Computed values

Calculations on tetragonal ScGa₂AlN₄ (P-4m2, No. 115) ((110) biaxial strain, ε = -2%) with MACE-MPA-0 (machine-learned potential) yield an average volume per atom of 12 Å³/atom.
Calculations on monoclinic InGeBi (Cm, No. 8) with PBEsol yield an average volume per atom of 25 Å³/atom.
With r2SCAN-L, we obtain for orthorhombic B₄NAs₃ (Amm2, No. 38) an average volume per atom of 12 Å³/atom.
With PBEsol, we obtain for tetragonal Ti₂CuAl₈ (P4/mmm, No. 123) an average volume per atom of 15 Å³/atom.
Calculations on tetragonal RhSn₂ (I4/mcm, No. 140) ((110) biaxial strain, ε = +3%) with MACE-MPA-0 (machine-learned potential) yield an average volume per atom of 21 Å³/atom. Experimentally, unstrained RhSn2 (I4/mcm) has a volume of 19.37 Å³/atom (diffraction).
Calculations on trigonal SnPtS₂Se₂ (P-3m1, No. 164) with r2SCAN+D3(BJ) yield an average volume per atom of 22 Å³/atom.
With PBEsol, we obtain for monoclinic Li₂YScSe₄ (P2/m, No. 10) an average volume per atom of 21 Å³/atom.
Calculations on LiGeP (R3m) with r2SCAN yield an average volume per atom of 19 Å³/atom.
Calculations on rhombohedral ordered ZnS₀.₅Te₀.₅ (R3m, No. 160) with PET-MAD-S 1.6 (machine-learned potential) yield an average volume per atom of 24 Å³/atom.
Calculations on orthorhombic TaTiN₂ (Pmn2₁, No. 31) with PBEsol yield an average volume per atom of 12 Å³/atom.
Calculations on monoclinic Ir₂Cu₂Ag (C2/m, No. 12) with r2SCAN yield an average volume per atom of 14 Å³/atom.
With r2SCAN, we obtain for orthorhombic Nb₂Ir₃ (Immm, No. 71) an average volume per atom of 16 Å³/atom.
Calculations on rhombohedral La₂CoNiS₆ (R-3, No. 148) with PBEsol yield an average volume per atom of 18 Å³/atom.
Calculations on PbCdSe2 (R3m) with HISS+SOC yield an average volume per atom of 33 Å³/atom.
Calculations on orthorhombic YSc₄InN₆ (Pmmm, No. 47) with HSE06 yield an average volume per atom of 12 Å³/atom.
With HSE06, we obtain for tetragonal MgAlIn₂ (I-4m2, No. 119) ((001) biaxial strain, ε = +3%) an average volume per atom of 23 Å³/atom.
Calculations on rhombohedral Cu₄SiP (R-3m, No. 166) with TM (remark: doubtful: the cell isn't fully relaxed) yield an average volume per atom of 13 Å³/atom.
Calculations on rhombohedral Ni₅AuSn₆ (R-3, No. 148) (at p = 12 GPa) with PBEsol yield an average volume per atom of 16 Å³/atom.
Calculations on rhombohedral InTaF₆ (R-3m, No. 166) with r2SCAN yield an average volume per atom of 17 Å³/atom.
With r2SCAN, we obtain for NbRh3 (Pm-3m) (-2% biaxial strain in the (111) plane) an average volume per atom of 14 Å³/atom. In the lab, unstrained NbRh3 (Pm-3m) shows a volume of 14.34 Å³/atom (diffraction).
With LDA, we obtain for KLaS2 (P63/mmc) an average volume per atom of 27 Å³/atom. When KLaS2 (R-3m) is measured, the volume is 28.79 Å³/atom (300 K, diffraction).
With SCAN, we obtain for γ′-TiNi₃ an average volume per atom of 11 Å³/atom. Experimentally, TiNi3 (P63/mmc) has a volume of 11.67 Å³/atom (diffraction).
With PET-OMat-S (machine-learned potential), we obtain for cubic YGdAl₄ (F-43m, No. 216) an average volume per atom of 21 Å³/atom.
With PBEsol, we obtain for hexagonal TaAu₂Al (P6₃/mmc, No. 194) an average volume per atom of 17 Å³/atom.